{"compound": "triclinic V2Y2O7 (010) surface", "space_group": "P-1, triclinic", "system": "outermost layer O, subsurface YO, from the bulk band edges", "method": "r²SCAN+U", "ionisation energy [eV]": 3.84}
{"compound": "orthorhombic KClO3 (010) surface", "space_group": "Pnma, orthorhombic", "system": "outermost layer O, subsurface KClO, from the bulk band edges", "method": "r2SCAN", "ionisation energy [eV]": 7.27}
{"compound": "Gd11Y5O24", "space_group": "C2", "system": "(21-1) surface, ending in 3 O over 3 O, 3 O, 3 O and 6 Gd, from the bulk band edges", "method": "HSE06", "ionisation energy [eV]": 6.67}
{"compound": "tetragonal GaMg2CuS4 (001) surface", "space_group": "I-42m, tetragonal", "system": "outermost layer a half layer of Mg, subsurface 2 S, from the bulk band edges", "method": "r2SCAN", "ionisation energy [eV]": 6.56}
{"compound": "K2Ca(SO4)2·H2O", "space_group": "P21/m", "system": "(010) surface, ending in K over 2 O, from the bulk band edges", "method": "r2SCAN", "ionisation energy [eV]": 5.83}
{"compound": "SrSbAsO6", "space_group": "P312", "system": "(10-10) surface, ending in 2 O over Sb, from the bulk band edges", "method": "HSE06", "ionisation energy [eV]": 9.12}
{"compound": "cubic Cu4Tm2Rb3Br13 (100) surface", "space_group": "Pn-3, cubic", "system": "outermost layer Rb3Br4 (out of Rb3Br5), subsurface 2 Cu, from the bulk band edges", "method": "HSE06", "remark": "4f levels left out", "ionisation energy [eV]": 5.67}
{"compound": "PtB2S4O16", "space_group": "P-1", "system": "(100) surface, ending in O over SO2, from the bulk band edges", "method": "r²SCAN+rVV10", "ionisation energy [eV]": 7.65}
{"compound": "monoclinic ordered Ge0.3125Si0.6875 (100) surface", "space_group": "Cm, monoclinic", "system": "outermost layer GeSi3, subsurface GeSi3, GeSi3, GeSi3 and GeSi3, from the bulk band edges", "method": "HSE06", "ionisation energy [eV]": 5.10}
{"compound": "post-perovskite Fe2O3", "space_group": "Cmcm", "system": "(011) surface, ending in O over O and O, from the bulk band edges", "method": "HSE06", "ionisation energy [eV]": 7.63, "experiment": "Fe2O3 (hematite (alpha, corundum type), R-3c): ionisation energy 6.6 eV (film, photoelectron spectroscopy)"}
{"compound": "orthorhombic ScCuBaSe3 (011) surface", "space_group": "Cmcm, orthorhombic", "system": "outermost layer Cu, subsurface 2 Se, from the bulk band edges", "method": "r2SCAN", "ionisation energy [eV]": 4.99}
{"compound": "orthorhombic VMg2BiO6 (110) surface", "space_group": "Cmcm, orthorhombic", "system": "outermost layer MgO, subsurface 2 O, from the bulk band edges", "method": "r2SCAN", "ionisation energy [eV]": 6.55}
{"compound": "monoclinic Cr2P5O16 (010) surface", "space_group": "P2/c, monoclinic", "system": "outermost layer 2 P, subsurface 4 O, from the bulk band edges", "method": "r2SCAN", "ionisation energy [eV]": 7.59}
{"compound": "monoclinic NbGa4O8 (20-1) surface", "space_group": "C2/m, monoclinic", "system": "outermost layer O, subsurface Ga, from the bulk band edges", "method": "r2SCAN", "ionisation energy [eV]": 5.59}
{"compound": "triclinic Zr3PtSr4O12 (100) surface", "space_group": "P-1, triclinic", "system": "outermost layer O, subsurface O and O, from the bulk band edges", "method": "HSE06", "ionisation energy [eV]": 6.12}
{"compound": "monoclinic LaSr2SbO6 (001) surface", "space_group": "P2_1/c, monoclinic", "system": "outermost layer O, subsurface 2 Sr, O, 2 O, LaSb, 2 O, O, 2 Sr, O and O, from the bulk band edges", "method": "HSE06", "ionisation energy [eV]": 5.18}